Computed values

Q: What does mBEEF give for GeH6K2 [Fm-3m, #225]?
A: The me* is 0.45 m₀.

Task: estimate the LDA result for As3Ga4N [Pmm2, #25].
Answer: density of states within about 0.2 eV of the Fermi energy 0.037 states/eV per atom

Q: What does r²SCAN give for Cu2RuSc2 [I4/mmm, #139]?
A: The density of states within about 0.2 eV of the Fermi energy is 0.411 states/eV per atom.

Q: What does MS2 give for Cd2I6Mn [P-31m, #162]?
A: The magnetic moment per atom is 0.56 Bohr magnetons per atom.

Task: estimate the HSE12+SOC result for TaRuN2 [Pmma].
Answer: theoretical energy band gap 0.00 eV

Q: What does r²SCAN+SOC give for HgSe4TeZn4 [Imm2, #44]?
A: The mh* (harmonic average over directions) is 0.186 m₀.

Task: estimate the HSEsol result for In3GaAs4 [P-4m2].
Answer: theoretical smallest direct gap 0.545 eV
Experiment gives In3GaAs4 (alloy, F-43m) a band gap of 0.57 eV (13 K, photoluminescence).

Q: What does PBEsol give for CsMg4As3 [P4/mmm]?
A: The lowest q = 0 optical phonon frequency ν_opt (minus sign if imaginary) is 39.33 1/cm.

Task: estimate the HSE06@PBE result for B2NP [P-4m2, #115] ((001)-plane biaxial strain: +0.8%).
Answer: theoretical smallest direct gap 1.292 eV

Task: estimate the r²SCAN result for Al3B2Sb5 [Imm2, #44].
Answer: atomic volume 24.6 Å^3/atom

Task: estimate the PET-OMat-S (machine-learned potential) result for Mg5SSe4 [Immm, #71] (remark: without LO-TO splitting).
Answer: highest phonon wavenumber at q = 0 (without LO–TO splitting) 306 1/cm

Task: estimate the PBEsol result for ClCsI6 [R-3m, #166] (remark: doubtful).
Answer: mean electronic dielectric constant ε∞ 5.287 and static refractive index n(0) averaged over directions 2.299